First-principles data

compound & space group & case & functional & calculated smallest direct gap [eV] & expt. \\
\hline
α-PbO2-type GeO$_{2}$ (1 0 0) surface & Pbcn & 8.8 Å slab & HSE06@PBE & 3.414 & bulk GeO2 (rutile, P42/mnm): band gap = 4.68 eV (10 K, optical absorption) \\
Al$_{2}$InN$_{3}$ (11$\bar{2}$0) surface & P3m1 & 6.5 Å slab & r2SCAN & 1.585 & - \\
BN & P$\bar{6}$m2 & two-dimensional (2D) nanosheet, layer count 1 & LDA & 4.614 & BN (hexagonal (layered), P63/mmc): smallest direct gap = 6.42 eV (film, 300 K, photocurrent excitation spectroscopy) \\
Zn2PBr & R3m & - & r2SCAN & 0.292 & - \\
ordered AlSe$_{0.5}$S$_{0.5}$ & R3m & - & HSE06+D3(BJ) & 3.268 & - \\
Cd4ZnS2Se3 & Imm2 & (100) surface, 8.3 Å film & optB88-vdW & 1.648 & - \\
CdSnPAs & R3m & (11-20) surface, 4.2 Å film & optB88-vdW & 1.196 & - \\
SnHfO$_{4}$ & Cmmm & - & PW91 & 2.155 & - \\
rocksalt ScN (1 1 0) surface & Fm$\bar{3}$m & 9.5 Å slab & AM05 & 0.703 & bulk ScN (rock-salt, Fm-3m): smallest direct gap = 2.1 eV \\
MoSeTe & Pm & two-dimensional (2D) nanosheet, 2-layer-thick film & LDA & 1.130 & - \\
GaTeCl & Pnnm & two-dimensional (2D) nanosheet, layer count 1 & HSE06+D3(BJ)-ATM & 3.419 & - \\
B1 PbTe (0 0 1) surface & - & 13.1 Å slab & r2SCAN & 1.427 & bulk PbTe (rocksalt, Fm-3m): smallest direct gap = 0.32 eV (300 K, direct) \\
Si2N2O & Cmc21 & (110) surface, 9.4 Å film & PBE0 & 6.096 & - \\
HfSiO4 & F-43m & (110) surface, 8.7 Å film & PBE0@PBE & 3.300 & - \\
Pb3S2Se & I4/mmm & (110) surface, 11.9 Å film & PBE0@PBE & 2.168 & - \\
CdPbSSe & R3m & - & HSE03 & 1.374 & - \\